Computed values

## cubic WSi in P213, No. 198, +1.5% uniaxial strain along [111]
GGA-PBEsol results
atomic volume: 14.4 A^3/atom

## Ni4AuAgIn6 in P2/m
r²SCAN results
atomic volume: 18.9 A^3/atom

## V2MoO8 in Cmm2, -1% biaxial strain in the (010) plane
r²SCAN results
atomic volume: 12.8 A^3/atom
lab value: unstrained V2MoO8 (Cmm2): volume 13.18 Å³/atom (diffraction)

## tetragonal Zr2PdSi2 in P4/mbm, No. 127
r²SCAN results
atomic volume: 16.9 A^3/atom